{"formula": "ZnTe", "case": "-1% equibiaxial strain in (110)", "xc": "SevenNet-l3i5 (machine-learned potential)", "V/N [A^3/atom]": 29.2, "observed": "unstrained ZnTe (F-43m): volume = 28.22 Å³/atom (diffraction)"}
{"formula": "AlGaN2", "sg": "P3m1", "xc": "DFT (PBEsol)", "mean electronic dielectric constant ε_∞": 5.233, "mean long-wavelength refractive index": 2.288, "n_e − n_o": 0.039, "observed": "Al0.5Ga0.5N (alloy, P63mc): electronic permittivity = 4.4 (film, in the basal plane, infrared ellipsometry)"}
{"formula": "InAg4Ge", "sg": "P-6m2", "xc": "DFT (PBE)", "ρ_calc [g/cm³]": 8.912, "mean nearest-neighbour distance [Å]": 2.807, "cell parameter a [Å]": 4.770, "unit cell dimension c [Å]": 5.853, "average first-shell bond length around the Ag site [Å]": 2.978}
{"formula": "RbLaTa2O7", "sg": "P4/mmm", "xc": "r2SCAN meta-GGA", "calculated bandgap [eV]": 2.79, "observed": "optical gap = 3.88 eV (roughly, at an unstated temperature, from a Tauc plot, on a powder)"}